Q: What does vdW-DF give for Fe4Co2PdNi in P4mm?
A: The mean density of states in a window of roughly ±0.2 eV centred on E_F is 0.923 states/eV per atom, the degree of spin polarisation around E_F is -68.65 % and the maximum site-projected spin moment is 2.875 μ_B.

Task: estimate the PET-MAD-S 1.6 (machine-learned potential) result for Ag2CuAsTe4 in I-4.
Answer: lowest optical phonon frequency at Γ (imaginary shown as negative) 27.67 1/cm

Q: What does HSE06 give for Sr5N2Se2 in C2/m (external pressure of 4 GPa)?
A: The longest N–X distance (X = first-shell neighbor) is 2.754 Å and the (V − V_0)/V_0 is -7.298 %.

Q: What does LDA give for MnPdP in Pmmn (+−+− spin arrangement)?
A: The calculated E_g is 0.00 eV.

Q: What does PBEsol give for SrCuMnGe2 in I-4m2?
A: The bulk elastic modulus is 75 GPa.

Task: estimate the PBEsol result for Ti2FeCo in P4/mmm (in the unit cell of Ti2FeIr).
Answer: mean density of states in a window of roughly ±0.2 eV centred on E_F 0.740 states/eV per atom, average v_F 2.924 10⁵ m/s, degree of spin polarisation around E_F 44.25 %, maximum site-projected spin moment 0.865 μ_B, MAE per atom (> 0 for easy axis) -0.001 meV atom⁻¹ and uniaxial magnetocrystalline anisotropy constant K_u (positive for easy axis) -0.010 MJ/m³

Task: estimate the r2SCAN result for K2AgMnBr6 in C2/m ((110)-layered antiferromagnetic order).
Answer: crystallographic density D_x 3.997 g/cm3 and mean nearest-neighbour distance 2.691 Å

Q: What does EAM (force field) give for FeCo4Ni4 in I4/mmm?
A: The volume is 11.1 Å^3/atom.

Task: estimate the MACE-MPA-0 (machine-learned potential) result for ReMoPBi3 in Cm.
Answer: lowest optical phonon frequency at Γ (imaginary shown as negative) 57.69 1/cm

Q: What does PBEsol give for FeCo4Pt6Mn in Pmm2?
A: The formation energy from the elements is -0.12 eV/atom.

Task: estimate the PBEsol result for B7As3Sb4 in R3 (-1.2% equibiaxial strain in (0001)).
Answer: conduction-band effective mass 0.30 mₑ

Q: What does PBEsol give for SrEu3Mg4 in P4/mmm?
A: The bulk elastic modulus is 24 GPa.

Task: estimate the PBEsol result for FeS2I in C2/m (+4.5% equibiaxial strain in (001)) (remark: doubtful).
Answer: E(ε) − E(0) 37.05 meV atom⁻¹

Task: estimate the MACE-MPA-0+D3(BJ) (machine-learned potential) result for La2AsN in Fd-3m.
Answer: bulk elastic modulus 78 GPa

Task: estimate the r²SCAN+SOC result for SrO2 (strontium peroxide) in I4/mmm (+2% strain applied along the [100] axis).
Answer: volume 14.0 Å^3/atom
When unstrained SrO2 (I4/mmm) is measured, the volume is 13.76 Å³/atom (diffraction).

Q: What does r2SCAN give for Zr3In2S6 in C2/m?
A: The shortest S–neighbor distance in the first coordination shell is 2.585 Å and the longest S–X distance (X = first-shell neighbor) is 2.603 Å.